DFT results

beta-SbO2 (space group C2/c), -3% uniaxial strain along [100]
functional: DFT-PBEsol
unit-cell parameter a: 11.71 angstrom
b lattice parameter: 4.912 angstrom
cell length c: 5.430 angstrom
theoretical density: 6.768 g/cm3
mean NN distance: 1.995 angstrom
minimum first-shell coordination distance d_min of Sb: 1.975 angstrom
measured: SbO2 (C2/c): a = 12.061, b = 4.836, c = 5.383 Å (single crystal, single-crystal X-ray diffraction, on the paper's own axes); unstrained SbO2 (cervantite, Pna21): density = 6.64 g/cm³

Ta4WN5 (space group P-6m2), -1% uniaxial strain along [0001]
functional: DFT-r2SCAN
unit-cell parameter a: 2.939 angstrom
cell length c: 14.23 angstrom
theoretical density: 15.25 g/cm3
mean NN distance: 2.209 angstrom
minimum first-shell coordination distance d_min of N: 2.189 angstrom
d_max from N to its first coordination shell: 2.224 angstrom

Ni2ThSi2 (space group I4/mmm, no. 139)
functional: DFT-PBEsol
unit-cell parameter a: 4.051 angstrom
cell length c: 9.432 angstrom
theoretical density: 8.702 g/cm3
mean NN distance: 2.476 angstrom
measured: a = 4.076, c = 9.551 Å (diffraction), density = 8.49 g/cm³ (ThCr2Si2 type, X-ray density, X-ray diffraction)

Ru2GeSi (space group Pmn21, no. 31), +1% biaxial strain in the (001) plane
functional: DFT-PBEsol
unit-cell parameter a: 3.004 angstrom
b lattice parameter: 5.920 angstrom
cell length c: 6.317 angstrom
theoretical density: 8.953 g/cm3
mean NN distance: 2.466 angstrom
minimum first-shell coordination distance d_min of Ru: 2.447 angstrom

SnTiS4 (space group Imma, no. 74)
functional: DFT-PBEsol
unit-cell parameter a: 6.853 angstrom
b lattice parameter: 7.304 angstrom
cell length c: 10.16 angstrom
theoretical density: 3.851 g/cm3
mean NN distance: 2.454 angstrom
minimum first-shell coordination distance d_min of Sn: 2.544 angstrom

SnZrHf2S8 (space group P2/m, no. 10)
functional: PBE+D3(BJ)
unit-cell parameter a: 6.303 angstrom
b lattice parameter: 3.620 angstrom
cell length c: 11.54 angstrom
theoretical density: 5.195 g/cm3
mean NN distance: 2.547 angstrom
angle β between the conventional lattice vectors a and c: 90.76 degrees

hexagonal close-packed zinc, at 10 GPa
functional: DFT-r2SCAN
unit-cell parameter a: 2.544 angstrom
cell length c: 4.717 angstrom
theoretical density: 8.213 g/cm3
mean NN distance: 2.544 angstrom
minimum first-shell coordination distance d_min of Zn: 2.544 angstrom
d_max from Zn to its first coordination shell: 2.544 angstrom
measured: Zn (distorted hcp, P63/mmc) at ambient pressure: density = 7.14 g/cm³ (298 K); Zn (hcp, P63/mmc) at ambient pressure: a = 2.66, c = 4.937 Å

SnTaSr2O6 (space group P4/mmm, no. 123)
functional: DFT-PBE
unit-cell parameter a: 4.134 angstrom
cell length c: 8.358 angstrom
theoretical density: 6.636 g/cm3
mean NN distance: 2.201 angstrom
minimum first-shell coordination distance d_min of O: 1.963 angstrom
d_max from O to its first coordination shell: 2.215 angstrom

Al3GaO6 (space group Cm, no. 8), -1.5% biaxial strain in the (001) plane
functional: DFT-PBEsol
unit-cell parameter a: 11.78 angstrom
b lattice parameter: 2.916 angstrom
cell length c: 5.733 angstrom
theoretical density: 4.284 g/cm3
mean NN distance: 1.793 angstrom
minimum first-shell coordination distance d_min of O: 1.754 angstrom

TiZrGe2 (space group P-6m2, no. 187), started as P-6m2
functional: DFT-PBE
unit-cell parameter a: 3.964 angstrom
cell length c: 5.617 angstrom
theoretical density: 6.177 g/cm3
mean NN distance: 2.651 angstrom
d_min(Ti–any atom): 2.636 angstrom

Zn3SiO5 (space group P4/nmm, no. 129), -1% biaxial strain in the (001) plane
functional: DFT-PBE
unit-cell parameter a: 6.401 angstrom
cell length c: 4.784 angstrom
theoretical density: 5.154 g/cm3
mean NN distance: 1.809 angstrom
minimum first-shell coordination distance d_min of Zn: 1.911 angstrom
d_max from Zn to its first coordination shell: 2.366 angstrom

NbMoO4 (space group C2/m)
functional: DFT-r2SCAN
unit-cell parameter a: 9.320 angstrom
b lattice parameter: 4.002 angstrom
cell length c: 8.009 angstrom
theoretical density: 6.130 g/cm3
mean NN distance: 1.974 angstrom
angle β between the conventional lattice vectors a and c: 113.5 degrees

MoTiZrC (space group P-6m2, no. 187)
functional: DFT-PBEsol
unit-cell parameter a: 3.044 angstrom
cell length c: 14.50 angstrom
theoretical density: 7.055 g/cm3
mean NN distance: 2.346 angstrom

SnZnCu2O4 (space group P-3m1, no. 164), +0.75% biaxial strain in the (0001) plane
functional: DFT-PBEsol
unit-cell parameter a: 3.271 angstrom
cell length c: 11.38 angstrom
theoretical density: 5.905 g/cm3
mean NN distance: 1.886 angstrom
minimum first-shell coordination distance d_min of O: 1.760 angstrom
d_max from O to its first coordination shell: 1.872 angstrom

SnHfS2Se2 (space group Pm, no. 6), at 2 GPa
functional: PBE+D3(BJ)
unit-cell parameter a: 5.724 angstrom
b lattice parameter: 3.669 angstrom
cell length c: 6.443 angstrom
theoretical density: 6.375 g/cm3
mean NN distance: 2.578 angstrom
minimum first-shell coordination distance d_min of Se: 2.668 angstrom

Cr2RbKO3 (space group R-3m, no. 166), at 3 GPa
functional: DFT-PBE
unit-cell parameter a: 5.921 angstrom
cell length c: 14.67 angstrom
theoretical density: 3.093 g/cm3
mean NN distance: 2.156 angstrom
average nearest-neighbor distance at the 3-coordinate Cr site: 1.830 angstrom

PtFeAs (space group P-62m, no. 189)
functional: DFT-PBE
unit-cell parameter a: 7.382 angstrom
cell length c: 2.852 angstrom
theoretical density: 12.06 g/cm3
mean NN distance: 2.504 angstrom
minimum first-shell coordination distance d_min of Fe: 2.506 angstrom
d_max from Fe to its first coordination shell: 2.875 angstrom

CaFe2O4 (calcium ferrite) (space group Cmcm, no. 63), -2% uniaxial strain along [001]
functional: DFT-PBEsol
unit-cell parameter a: 3.100 angstrom
b lattice parameter: 9.499 angstrom
cell length c: 9.538 angstrom
theoretical density: 5.103 g/cm3
mean NN distance: 1.968 angstrom
minimum first-shell coordination distance d_min of O: 1.871 angstrom
measured: unstrained CaFe2O4 (Pnma): density = 4.81 g/cm³

ZnMgO2 (space group P3m1, no. 156), -1.2% biaxial strain in the (0001) plane
functional: DFT-PBEsol
unit-cell parameter a: 3.192 angstrom
cell length c: 15.92 angstrom
theoretical density: 4.317 g/cm3
mean NN distance: 1.964 angstrom
minimum first-shell coordination distance d_min of Zn: 1.965 angstrom
d_max from Zn to its first coordination shell: 1.973 angstrom

Sn2Cs2Br3I3 (space group Cmmm, no. 65), -1.5% uniaxial strain along [100]
functional: DFT-PBEsol
unit-cell parameter a: 11.78 angstrom
b lattice parameter: 12.37 angstrom
cell length c: 5.748 angstrom
theoretical density: 4.456 g/cm3
mean NN distance: 3.125 angstrom
minimum first-shell coordination distance d_min of Cs: 3.834 angstrom

Al5Mo (space group P6322, no. 182)
functional: DFT-r2SCAN
unit-cell parameter a: 4.869 angstrom
cell length c: 8.824 angstrom
theoretical density: 4.231 g/cm3
mean NN distance: 2.736 angstrom
measured: a = 4.912, c = 8.86 Å (diffraction); Al5Mo (phase not stated): density = 3.981 g/cm³ (X-ray)

AgCuBr2 (space group R3m, no. 160), -3% uniaxial strain along [0001]
functional: DFT-PBEsol
unit-cell parameter a: 4.123 angstrom
cell length c: 20.42 angstrom
theoretical density: 5.489 g/cm3
mean NN distance: 2.481 angstrom
minimum first-shell coordination distance d_min of Cu: 2.428 angstrom
d_max from Cu to its first coordination shell: 2.460 angstrom

NiPtCoFe (space group Pmm2, no. 25), -0.8% uniaxial strain along [010]
functional: DFT-PBEsol
unit-cell parameter a: 2.618 angstrom
b lattice parameter: 3.478 angstrom
cell length c: 5.236 angstrom
theoretical density: 12.84 g/cm3
mean NN distance: 2.497 angstrom
minimum first-shell coordination distance d_min of Fe: 2.492 angstrom

Ta2ZrHfSe8 (space group P2/m, no. 10), +1.5% biaxial strain in the (001) plane
functional: r2SCAN+D3(BJ)
unit-cell parameter a: 6.375 angstrom
b lattice parameter: 3.659 angstrom
cell length c: 12.36 angstrom
theoretical density: 7.277 g/cm3
mean NN distance: 2.621 angstrom
minimum first-shell coordination distance d_min of Zr: 2.681 angstrom

HfZrS4 (space group P2/m), +1% biaxial strain in the (100) plane
functional: PBE+D3(BJ)
unit-cell parameter a: 5.720 angstrom
b lattice parameter: 3.658 angstrom
cell length c: 6.332 angstrom
theoretical density: 4.988 g/cm3
mean NN distance: 2.550 angstrom
minimum first-shell coordination distance d_min of Hf: 2.546 angstrom

W4Se5Te3 (space group P3m1)
functional: PBE+D3(BJ)
unit-cell parameter a: 3.359 angstrom
cell length c: 26.32 angstrom
theoretical density: 9.768 g/cm3
mean NN distance: 2.602 angstrom

MoWO5 (space group Amm2, no. 38), -1.5% biaxial strain in the (100) plane
functional: DFT-PBE
unit-cell parameter a: 3.818 angstrom
b lattice parameter: 3.721 angstrom
cell length c: 12.88 angstrom
theoretical density: 6.530 g/cm3
mean NN distance: 1.894 angstrom
minimum first-shell coordination distance d_min of Mo: 1.872 angstrom

SnWS4 (space group P-6m2), at 1 GPa
functional: PBE+D3(BJ)
unit-cell parameter a: 3.348 angstrom
cell length c: 11.77 angstrom
theoretical density: 6.259 g/cm3
mean NN distance: 2.495 angstrom
average nearest-neighbor distance at the 6-coordinate Sn site: 2.537 angstrom

cubic strontium titanate
functional: DFT-PBE
unit-cell parameter a: 3.941 angstrom
theoretical density: 4.977 g/cm3
mean NN distance: 2.134 angstrom
measured: a = 3.906 Å (single crystal, pure crystal), density = 5.13 g/cm³ (isometric, single crystal)

GaLi4BSb2 (space group R-3m, no. 166), at 1.5 GPa
functional: DFT-PBE
unit-cell parameter a: 4.556 angstrom
cell length c: 44.37 angstrom
theoretical density: 4.395 g/cm3
mean NN distance: 2.675 angstrom
minimum first-shell coordination distance d_min of Sb: 2.640 angstrom
d_max from Sb to its first coordination shell: 3.263 angstrom

Na2HCl (space group R-3m), +0.5% biaxial strain in the (10-10) plane
functional: DFT-PBE
unit-cell parameter a: 3.769 angstrom
cell length c: 18.60 angstrom
theoretical density: 1.787 g/cm3
mean NN distance: 2.614 angstrom
minimum first-shell coordination distance d_min of Na: 2.560 angstrom
d_max from Na to its first coordination shell: 2.781 angstrom

CoNi3Si8 (space group R-3m), +2% uniaxial strain along [100]
functional: DFT (LDA)
unit-cell parameter a: 3.819 angstrom
cell length c: 36.76 angstrom
theoretical density: 5.005 g/cm3
mean NN distance: 2.288 angstrom
minimum first-shell coordination distance d_min of Si: 2.251 angstrom
d_max from Si to its first coordination shell: 2.693 angstrom